Benchmark for Cu2CdGeSe4 (I-42m)

### Lattice constant a
| source | value | notes |
|---|---|---|
| experiment | 5.748 Å | tetragonal stannite, diffraction |
| experiment | 5.75 Å | - |
| PBE | 5.835 Å | calculated |

### Band gap
| source | value | notes |
|---|---|---|
| experiment | 1.2 eV | α, stannite type |
| experiment | 1.29 eV | 300 K |
| experiment | 1.14 eV | powder, external quantum efficiency edge |
| HSE03 | 0.53 eV | calculated |
| r2SCAN | 0.16 eV | calculated |

### Density
| source | value | notes |
|---|---|---|
| experiment | 5.707 g/cm³ | stannite, 300 K, X-ray |
| experiment | 5.45 g/cm³ | α, stannite type |
| PBE | 5.451 g/cm³ | calculated |